Calculated properties

When AlB4Sb3As2 (R3m) is calculated with MACE-MPA-0 (machine-learned potential), the volume is 18.2 Å3/atom.
When Fe3Co4Si (P4/mmm) is calculated with PET-OMat-S (machine-learned potential), the volume is 11.3 Å3/atom.
When VTaCuO6 (P-1) (P-1 order with 33% unlike pairs) is calculated with r2SCAN (remark: not the ground state), the volume is 11.7 Å3/atom.
We ran r2SCAN on BaSnCuSe3 (P21/m) (-2% biaxial strain in the (010) plane) and found that its volume is 26.5 Å3/atom.
When PtY2 (Pnma) (+1% biaxial strain in the (100) plane) is calculated with PET-MAD-S 1.6 (machine-learned potential), the volume is 25.1 Å3/atom.
We ran TM on CrGa2TeO8 (Cmmm) and found that its volume is 10.3 Å3/atom.
When GaAl6ScP8 (P3m1) is calculated with PBEsol, the volume is 21.0 Å3/atom.
When CaC2-type yttrium dicarbide (+2% uniaxial strain along [110]) is calculated with LDA, the volume is 13.2 Å3/atom. Experimentally, unstrained YC2 (I4/mmm) has a volume of 13.95 Å³/atom (diffraction).
When AgSbAs (P2_13) (at 1 GPa) is calculated with r2SCAN, the volume is 22.9 Å3/atom.
We ran PBEsol on AgTiBr6 (P-1) and found that its volume is 29.9 Å3/atom.
When Ag2As2SeS (Pc) is calculated with r2SCAN+D3(BJ), the volume is 20.8 Å3/atom.
When Nb2WS6 (P-6m2) (at 2 GPa) is calculated with GFN1-xTB (tight binding) (remark: doubtful: it relaxed to a cell whose proportions differ from the given one's by over 8%), the volume is 16.2 Å3/atom.
We ran HSE06 on SnMg2Se4 (Cmc2_1) and found that its volume is 23.7 Å3/atom.
We ran GFN1-xTB (tight binding) on Ga4NPAs2 (P-4m2) and found that its volume is 20.4 Å3/atom.
When ZrSnO3 (Amm2) (+0.5% biaxial strain in the (010) plane) is calculated with PBEsol, the volume is 14.4 Å3/atom.
We ran PBEsol on manganese dihydride (MnH2) (I4/mmm) (remark: not the ground state) and found that its volume is 5.7 Å3/atom.